Within PBEsol, the (10-10) surface of Zr2Ni4GaSb (P-3m1) (10.7 Å film) is found to have a calculated electronic band gap of 0.00 eV.

B2 PdCu was studied in HSE12, where its D(E) averaged from about 0.4 eV below to about 0.4 eV above EF equals 0.200 states/eV per atom.

SrPtO3 (110) (Cmcm, orthorhombic) (d_slab = 9.2 Å) was studied in BEEF-vdW, where its E_vac − E_VBM equals 4.73 eV.

Ga substituting for Al (GaAl) (next to 8 Al and 4 Ti) in TiTaAl4 (I-4m2, tetragonal) (1 of 16 replaced) was studied in HSE12s, where its D(E) averaged from about 0.4 eV below to about 0.4 eV above EF equals 0.390 states/eV per atom.

Sc8AsP3Se4 (R-3m, rhombohedral) was studied in HSE06, where its V/N equals 19.6 Å^3/atom.

Within PBEsol, NbVSb4 (Cm, monoclinic) is found to have a V/N of 21.2 Å^3/atom.

Al substituting for B (AlB) (7-fold site) in FeB4 (P6_3/mmc, hexagonal) (1 of 32 replaced) was studied in PBEsol, where its substitution energy equals 2.29 eV.

CaPdAuAl2 (Fmm2) was studied in PET-MAD-S 1.6 (machine-learned potential), where its Voigt–Reuss–Hill shear modulus equals 26.77 GPa, its E_VRH equals 72.69 GPa, its isotropic Poisson ratio (VRH) equals 0.357, its longitudinal wave speed cL in a polycrystal equals 4.238 km s⁻¹, its transverse acoustic velocity vT in polycrystalline form equals 1.997 km s⁻¹ and its Debye temperature ΘD from the average sound velocity equals 247.9 K.

Within PBEsol, ScAl3Se4Te2 (C2, monoclinic) is found to have a calculated electronic band gap of 0.52 eV.

Er substituting for vanadium (Er_{V}) in palmierite-type Ba3V2O8 (1 of 8 replaced) was studied in r2SCAN, where its total spin magnetic moment of the cell equals 5 Bohr magnetons and its maximum site-projected spin moment equals 3.150 Bohr magnetons.

FePt3 (I4/mmm, tetragonal) was studied in r2SCAN, where its V/N equals 14.7 Å^3/atom. Measurements on FePt3 (Pm-3m) find a volume of 14.42 Å³/atom (diffraction).

Within HISS, Ti2BN (001) (Cmcm, orthorhombic) (d_slab = 7.5 Å) is found to have a D(E) averaged from about 0.2 eV below to about 0.2 eV above EF of 0.426 states/eV per atom.

Within PBEsol, Sn substituting for Ge (SnGe) in GdNiAl4Ge2 (R-3m, rhombohedral) (1 of 8 replaced) is found to have a substitution energy of 0.76 eV.

A neutral O vacancy (VO) (next to 2 Ge and 1 Ti) in TiGeO4 (Pmc2_1, orthorhombic) (24-atom cell, μi = μi(pure element)) was studied in HSE06 (remark: doubtful: it includes the strain energy of another functional's geometry), where its defect formation enthalpy ΔHf equals 3.60 eV.

Fe substituting for Tc (FeTc) in alpha-TcCl3 (1 of 6 replaced) was studied in r2SCAN+rVV10 (remark: doubtful: the cells may be in different spin or electronic states, so their differences needn't come from the stated change), where its maximum site-projected spin moment equals 3.296 Bohr magnetons.

Within HSE06, ZrAuGa (P-6m2, hexagonal) is found to have a calculated electronic band gap of 0.00 eV.